Computed values

Within PBE, CuAu-ordered Ga2AsSb (P-4m2) (-1% uniaxial strain along [001]) is found to have a mean atomic volume of 26.8 Å³ per atom.

Ge3Si7 (Cm) (+1% biaxial strain in the (100) plane) was studied in PBE, where its mean atomic volume equals 21.8 Å³ per atom.

Within SevenNet-0 (machine-learned potential), Al4BN6Sc (No. 156) is found to have a mean atomic volume of 10.4 Å³ per atom.

Within rev-vdW-DF2, AlAs2B (No. 12) is found to have a mean atomic volume of 18.4 Å³ per atom.

CaMgMn2Bi4 (Pmm2) was studied in PBEsol, where its mean atomic volume equals 24.9 Å³ per atom.

Au2HgSiTe4 (No. 121) was studied in PET-OMAD-S (machine-learned potential), where its mean atomic volume equals 30.5 Å³ per atom.

Within PET-OMat-S+D3(BJ) (machine-learned potential), GeO4Ti (No. 65) (under biaxial strain of -1.6% in the (001) plane) is found to have a mean atomic volume of 9.9 Å³ per atom.

CdMn2O6Si (No. 164) was studied in PBEsol (remark: not the ground state), where its mean atomic volume equals 10.9 Å³ per atom.

Within r2SCAN, ordered TiGe0.5Si1.5 (No. 21) is found to have a mean atomic volume of 14.5 Å³ per atom.

Within PBEsol, HfO8Ti2W (No. 8) (uniaxial strain ε = +4.5% along [010]) is found to have a mean atomic volume of 13.0 Å³ per atom.

Within PBE+U, Ag2CoF5 (No. 15) is found to have a mean atomic volume of 14.2 Å³ per atom.

Within PBE, diindium trioxide (In2O3) (No. 60) (under biaxial strain of -1% in the (100) plane) is found to have a mean atomic volume of 12.7 Å³ per atom. Experimentally, unstrained In2O3 (R-3c) has a volume of 12.61 Å³/atom (diffraction).

Within MACE-MPA-0 (machine-learned potential), BN6Sc4Y (No. 99) is found to have a mean atomic volume of 11.7 Å³ per atom.

Within optB88-vdW, 3R-tungsten(IV) sulfide (No. 160) is found to have a mean atomic volume of 18.3 Å³ per atom. In the lab, it shows a volume of 17.74 Å³/atom (diffraction).

sinoite (disilicon dinitride oxide) (5 GPa) was studied in PBEsol, where its mean atomic volume equals 11.5 Å³ per atom. In experiments on Si2N2O (Cmc21) at ambient pressure, the volume is 11.81 Å³/atom (diffraction).

Within r2SCAN, In2NP (No. 156) is found to have a mean atomic volume of 20.4 Å³ per atom.